CaKCO3F (P-6m2); r²SCAN+D3(BJ)-ATM; volume: 14.1 Å³/atom [experimental value: volume = 14.32 Å³/atom (293 K, diffraction)]
PdFe (R-3m); MEAM (force field); volume: 13.7 Å³/atom
Nb2MgO6 (P-421m); SevenNet-l3i5 (machine-learned potential); volume: 12.0 Å³/atom [experimental value: Nb2MgO6 (Pbcn): volume = 11.31 Å³/atom (diffraction)]
Ni3PtCo3Fe (P4mm); MACE-MPA-0 (machine-learned potential); volume: 11.8 Å³/atom